DFT results

LaPtIn4Ga2 (space group P4/mmm, no. 123) ((001) plane strained biaxially by +3%) was studied in PET-OMat-S (machine-learned potential), where its volume equals 24 Å³ per atom. Within GGA-PBEsol, V2FePtNi4Pd4 (space group P1) is found to have a volume of 13 Å³ per atom. LaRh2O6 (space group P-31m, no. 162) ((10-10) plane strained biaxially by -1.2%) was studied in r²SCAN, where its density of states within about 0.2 eV of the Fermi level equals 0.289 states/eV per atom, its spin polarisation near the Fermi level equals -72.86 %, its largest spin moment on one atom equals 0.812 μB, its energy relative to the unstrained cell equals 2.349 meV/atom and its mean in-plane stress, positive in tension equals -2.073 GPa. CsAsH (space group C2/m, no. 12) was studied in PET-MAD-S 1.6 (machine-learned potential), where its bulk modulus equals 11 GPa. NaLiSn2Cl6 (space group R3, no. 146) was studied in DD-RSH-CAM, where its computed smallest direct gap equals 5.039 eV. Within r2SCAN+D3(BJ)-ATM, C6H11NO2 (space group P-1) is found to have a volume of 8 Å³ per atom. In experiments on it, the volume is 8.07 Å³/atom (293 K, diffraction). Y2MnNi4P3 (space group P-4m2, no. 115) was studied in optB88-vdW+SOC, where its computed band gap equals 0.0 eV. Within DD-r2SCANH, SiCl4 (space group I-43m, no. 217) is found to have a computed smallest direct gap of 10.64 eV. Within DFT-LDA, Ca2V3O8 (space group C2/m, no. 12) ((001) plane strained biaxially by -1.5%) is found to have a computed band gap of 0.0 eV. BaZrSnO5 (space group C2/c, no. 15) was studied in HSE, where its computed smallest direct gap equals 4.205 eV and its median energy of the optical transitions equals 10.32 eV. Within GGA-PBEsol, YNi7Al4 (space group Pm, no. 6) is found to have a formation energy of -0.5 eV per atom. PtBi2SnO6 (space group R3) was studied in r²SCAN, where its formation energy equals -1.0 eV per atom. hcp Ru (space group P63/mmc) was studied in GGA-PBEsol, where its transverse speed of sound in a polycrystal equals 4.140 km/s and its elastic Debye temperature equals 576.9 K. Experiment gives it a transverse speed of sound of 3.93 km/s (single crystal, 295 K) and a Debye temperature of 580 K (A3). SiGeC2 (space group P3m1, no. 156) (pressurized to 8 GPa) was studied in MS0, where its volume equals 11 Å³ per atom. Within GGA-PBEsol, Cu3SbS4 (space group P-43m, no. 215) ((110) plane strained biaxially by -2%) is found to have a volume of 19 Å³ per atom. Experiment gives unstrained Cu3SbS4 (I-42m) a volume of 19.55 Å³/atom (diffraction). Within GGA-PBEsol, CdZn3S3Se (space group R3m, no. 160) is found to have a density of states within about 0.2 eV of the Fermi level of 0.175 states/eV per atom.